First-principles data

Task: estimate the vdW-DF-cx result for orthorhombic ordered Ge0.5Sn0.5Se (Pma2) (remark: doubtful: it includes the strain energy of another functional's geometry).
Answer: formation energy -0.39 eV per atom

Q: What does PBE+U give for tetragonal Ba3VO4F (I4/mcm)?
A: The formation energy is -3.05 eV per atom.

Q: What does r²SCAN give for rock-salt tin arsenide?
A: The density of states within about 0.2 eV of the Fermi level is 0.312 states/eV per atom and the mean Fermi velocity is 15.01 10⁵ m/s.

Task: estimate the LDA result for Mg3ZnO4 (P4/mmm).
Answer: volume 9.1 Å³ per atom

Q: What does r²SCAN give for monoclinic SnSi2GeO8 (C2) (+3.6% [010] uniaxial strain)?
A: The energy relative to the unstrained cell is 1.908 meV/atom and the uniaxial stress, positive in tension is 1.160 GPa.

Task: estimate the revPBE result for cubic CuGaSi (P-43m) (remark: doubtful: it includes the strain energy of another functional's geometry).
Answer: formation energy 0.10 eV per atom

Task: estimate the GGA-PBE result for CdSnF6 (R-3) (remark: without LO-TO splitting).
Answer: highest zone-center phonon frequency 568 cm⁻¹

Q: What does GGA-PBEsol give for a sheet of HfSeTe (+4.8% biaxial strain in its plane) (remark: doubtful)?
A: The electron affinity is 4.67 eV.

Q: What does GGA-PBEsol give for tetragonal LaGaGe (I4_1md)?
A: The density of states within about 0.2 eV of the Fermi level is 0.339 states/eV per atom.

Q: What does GGA-PBEsol give for orthorhombic Ti5Nb5Ge6 (Amm2) (+3.6% [100] uniaxial strain, lateral dimensions fixed)?
A: The density of states within about 0.4 eV of the Fermi level is 0.760 states/eV per atom, the energy relative to the unstrained cell is 19.22 meV/atom and the uniaxial stress, positive in tension is 10.06 GPa.

Task: estimate the GGA-PBE result for L10 NiZn (P4/mmm) (+1% [110] uniaxial strain, lateral dimensions fixed).
Answer: mean distance to the nearest neighbour 2.526 Å, shortest distance from Zn to its first shell of neighbours 2.526 Å and longest distance from Zn to its first shell of neighbours 2.729 Å

In the lab, WO3 (P4/ncc) shows a volume of 13.74 Å³/atom (diffraction).
Q: What does PET-MAD-S 1.6 (machine-learned potential) give for tetragonal WO3 (P4/ncc)?
A: The volume is 13.6 Å³ per atom.

Task: estimate the r²SCAN+rVV10 result for orthorhombic NbReS2Te2 (Pmn2_1) (+1.2% biaxial strain parallel to (001)).
Answer: density of states within about 0.4 eV of the Fermi level 0.350 states/eV per atom

Q: What does vdW-DF-cx give for cubic CdZnSc4O8 (F-43m)?
A: The hole mass (harmonic mean over directions) is 0.946 m_e.

Task: estimate the GGA-PBEsol result for trigonal ordered Sc0.5Al0.5N (P-3m1) (sheared by +1.8% between the [1-100] and [0001] axes).
Answer: energy relative to the unstrained cell 1.617 meV/atom and shear stress 2.950 GPa

Q: What does GGA-PBEsol give for tetragonal KNaAl2Te4 (I422) (+3% [001] uniaxial strain)?
A: The lattice constant a is 8.273 Å, the lattice constant c is 7.049 Å, the density is 4.312 g/cm³, the mean distance to the nearest neighbour is 2.877 Å, the shortest distance from Te to its first shell of neighbours is 2.662 Å and the longest distance from Te to its first shell of neighbours is 2.662 Å.

Task: estimate the GGA-PBE result for orthorhombic K2CuAs (Cmcm) (-1.5% biaxial strain parallel to (001)).
Answer: hole mass (harmonic mean over directions) 1.638 m_e, energy relative to the unstrained cell 1.785 meV/atom and mean in-plane stress, positive in tension -0.625 GPa

Measurements on ReB2 (P63/mmc) find a volume of 9.08 Å³/atom (diffraction).
Q: What does r²SCAN give for orthorhombic rhenium diboride (Pmmn)?
A: The volume is 9.2 Å³ per atom.

Q: What does r²SCAN give for trigonal CoCuSbP (P3m1) (+2% biaxial strain parallel to (11-20))?
A: The volume is 15.9 Å³ per atom.

Task: estimate the PBE+D3(BJ) result for triclinic HfTiBr5Cl3 (P1) (remark: doubtful).
Answer: hole mass (harmonic mean over directions) 1.554 m_e

Task: estimate the GGA-PBEsol result for hydrophilite (calcium chloride) (remark: without LO-TO splitting).
Answer: highest zone-center phonon frequency 246 cm⁻¹

Q: What does PET-MAD-S 1.6 (machine-learned potential) give for Li2BiPF12 (P-1)?
A: The volume is 12.1 Å³ per atom.

Task: estimate the SCAN result for trigonal AlB2N2P (P3m1).
Answer: volume 9.5 Å³ per atom

Q: What does MACE-MPA-0 (machine-learned potential) give for rhombohedral CsLiNb2Se6 (R32)?
A: The formation energy is -0.71 eV per atom.

In the lab, unstrained CsCdBr3 (P63/mmc) shows an optical gap of 4.1 eV (experimental value quoted from earlier work).
Task: estimate the PBE0 result for CsNiCl3-type caesium cadmium bromide (+0.5% [0001] uniaxial strain).
Answer: calculated band gap 4.66 eV

Q: What does r²SCAN give for orthorhombic AlBN2 (Pmma) (pressurized to 4.5 GPa)?
A: The hole mass (harmonic mean over directions) is 1.418 m_e.

Q: What does PBE+D3(BJ) give for monoclinic Mo4Se4TeS3 (Cm)?
A: The lattice constant a is 26.09 Å, the lattice constant b is 3.256 Å, the lattice constant c is 5.621 Å, the density is 6.578 g/cm³, the mean distance to the nearest neighbour is 2.488 Å and the β of the conventional cell is 102.4 °.

Task: estimate the r²SCAN result for trigonal W2MoTaN4 (P3m1).
Answer: calculated band gap 0.00 eV

Task: estimate the LDA result for cubic BaFI (F-43m) (pressurized to 4 GPa).
Answer: lowest optical phonon at the zone centre (negative if imaginary) -27.75 cm⁻¹

Q: What does GGA-PBE give for NbMoN2 (P-3m1) (-2% uniaxial strain along [0001])?
A: The density of states within about 0.2 eV of the Fermi level is 0.399 states/eV per atom and the uniaxial stress, positive in tension is -14.05 GPa.

Q: What does MACE-MPA-0 (machine-learned potential) give for monoclinic Pd2Ni2SiGe3 (Pm)?
A: The lowest optical phonon at the zone centre (negative if imaginary) is 94.90 cm⁻¹.

Task: estimate the GGA-PBE result for RuAl2B6 (R-3m).
Answer: formation energy -0.02 eV per atom